At the GGA-PBEsol level, tetragonal Al5CoRu5Ta [I-4m2, No. 119] shows a mean atomic volume of 13 Å³ per atom.

At the GGA-PBEsol level, tetragonal AlRu5Ti4 [P4/mmm, No. 123] (under uniaxial strain of +2.4% in the [100] direction) shows a mean atomic volume of 14 Å³ per atom.

At the GGA-PBEsol level, hexagonal Ru3Ta2V [P63/mmc, No. 194] shows a heat of formation of -0.2 eV atom⁻¹.

According to PET-OMat-S (machine-learned potential), tetragonal MoNb3W4 [P4/mmm, No. 123] has a shear modulus (VRH average) of 78.91 GPa, an E_Hill of 213.3 GPa, a stiffness matrix element C11 of 382.8 GPa, a stiffness matrix element C12 of 170.7 GPa, a stiffness matrix element C13 of 168.1 GPa and a stiffness matrix element C33 of 375.1 GPa.

According to PET-OMAD-S (machine-learned potential), SrCuGe [P63/mmc] has a shear modulus (VRH average) of 25.13 GPa, an E_Hill of 65.48 GPa, a stiffness matrix element C11 of 106.1 GPa, a stiffness matrix element C12 of 64.49 GPa, a stiffness matrix element C13 of 29.03 GPa and a stiffness matrix element C33 of 68.63 GPa.

At the GGA-PBEsol level, orthorhombic Ge3Si4Sn [Pmm2, No. 25] (+3% biaxial strain parallel to (010)) shows a minimum optical phonon frequency ω_min at the Γ point (imaginary modes negative) of 70.54 1/cm.

Experiment gives unstrained B (β-rhombohedral, R-3m) a hole mass of 1.8 m_e. At the TASK level, α-B (under uniaxial strain of +0.8% in the [11-20] direction) shows a hole effective mass (harmonic mean over directions) of 0.241 m0.

According to r2SCAN+rVV10, orthorhombic CuInPd4 [Cmmm, No. 65] has a DOS near E_F (about ±0.2 eV) of 0.362 states/eV per atom.

According to GGA-PBEsol, cubic Ba4P2S [Fd-3m, No. 227] has a minimum optical phonon frequency ω_min at the Γ point (imaginary modes negative) of 38.56 1/cm.

Experimentally, TaV2 (Fd-3m) has a volume of 15.29 Å³/atom (diffraction). According to r²SCAN, orthorhombic TaV2 [Cmmm, No. 65] has a mean atomic volume of 15 Å³ per atom.

At the PET-OMAD-S (machine-learned potential) level, tetragonal Ge4MoTaTi4Zr2 [I4mm, No. 107] shows a stiffness matrix element C44 of 63.24 GPa, a ν_VRH of 0.340, a longitudinal sound speed in the polycrystalline material of 5.217 km/s, a shear sound speed (polycrystalline) of 2.570 km/s and a Debye temperature Θ_D from the average sound velocity of 337.6 K.

According to r²SCAN, hexagonal perovskite BaNiO3 (+1% biaxial strain parallel to (11-20)) (remark: doubtful) has an average electron effective mass of 1.49 m0.

At the PET-OMAD-S (machine-learned potential) level, monoclinic Ge4SSeSn4Te6 [Pm, No. 6] (ε_biax = +2% in the (001) plane, all other strains zero) shows an E(ε) − E(0) of 6.331 meV per atom and a ⟨σ_∥⟩ (tension positive) of 1.800 GPa.

According to r2SCAN+D3(BJ), N [R-3c] (at 0.5 GPa) (remark: doubtful: the pseudopotential, basis or grid may have caused an error) has a mean atomic volume of 18 Å³ per atom.

Experiment gives BrF5 (Cmc21) a density of 3.09 g/cm³ (212 K). According to HSE06+D3, orthorhombic BrF5 [Cmc21, No. 36] has a c-axis lattice parameter of 7.801 angstrom, a mass density of 3.146 g/cm³ and an average nearest-neighbor distance of 1.756 angstrom.

At the WC level, cubic CaCu4In [F-43m, No. 216] (+2% biaxial strain parallel to (110)) shows a DOS near E_F (about ±0.2 eV) of 0.463 states/eV per atom.

According to GGA-PBEsol, hexagonal In3PtRh2Y3 [P-62m, No. 189] has a heat of formation of -0.8 eV atom⁻¹.

According to HSE12s, orthorhombic Ba3CaSe2Te2 [Ima2, No. 46] (remark: doubtful: it includes the strain energy of another functional's geometry) has an energy difference ΔE with respect to the Cmmm ordered configuration of -38.34 meV per atom.

According to r²SCAN, Li2Sn3PbTe6 [C2/m] has a mean distance between the lead site and the 6 closest atoms of 3.164 angstrom.

At the GGA-PBEsol level, MoW3Co8 [P-4m2] (remark: without LO-TO splitting) shows a highest-frequency Γ mode without LO–TO splitting of 429 1/cm.

According to rVV10, triclinic C4H20B4Cl2N2O6 [P-1, No. 2] has a calculated electronic band gap of 3.8 eV.

At the SevenNet-l3i5 (machine-learned potential) level, orthorhombic Al5FeMn2 [Amm2, No. 38] shows a mean atomic volume of 13 Å³ per atom.

At the optB88-vdW level, triclinic C11H20N2O3 [P1, No. 1] (at 2 GPa) shows a calculated direct gap E_g,dir of 4.916 eV.

At the GGA-PBEsol level, monoclinic Al2BIn2P5 [Cm, No. 8] (-2.4% biaxial strain parallel to (010)) shows an E(ε) − E(0) of 13.38 meV per atom and a ⟨σ_∥⟩ (tension positive) of -4.408 GPa.

According to PBEsol+DMFT, hexagonal PdSiZr [P63mc, No. 186] has a largest paramagnetic-state d-shell local moment at long times of 0.015 Bohr magnetons, a max. d-shell μ_inst of 0.813 Bohr magnetons and a quasiparticle mass enhancement factor m*/m_b of 1.009.

At the rVV10 level, monoclinic S2Se4Sn2Ta [Cm, No. 8] (remark: without LO-TO splitting) shows a highest-frequency Γ mode without LO–TO splitting of 346 1/cm.

At the r²SCAN level, orthorhombic FeLaSe3 [Pnma, No. 62] (opposite spins on successive (010) layers) shows a mass density of 6.023 g/cm³ and an average nearest-neighbor distance of 2.631 angstrom.

At the HSE level, rhombohedral Sc6Zn7 [R-3m, No. 166] shows a mean atomic volume of 19 Å³ per atom.

At the AM05 level, tetragonal Cd5NiTi2 [I4/mmm, No. 139] shows a DOS near E_F (about ±0.2 eV) of 0.804 states/eV per atom.

According to HSE, cubic O8Sr6Ta [Fm-3m, No. 225] (ε_biax = -3% in the (001) plane, all other strains zero) has a calculated electronic band gap of 0.0 eV.

At the HSE level, monoclinic Li3PS2Te2 [Pc, No. 7] shows a calculated electronic band gap of 2.2 eV.

According to HISS, Mn2Ni2Au [P4/mbm] (on the lattice of Ti2Ni2Au) has a DOS near E_F (about ±0.2 eV) of 0.376 states/eV per atom, a spin polarisation near the Fermi level of -41.47 % and a highest spin magnetic moment among all atomic sites of 4.217 Bohr magnetons.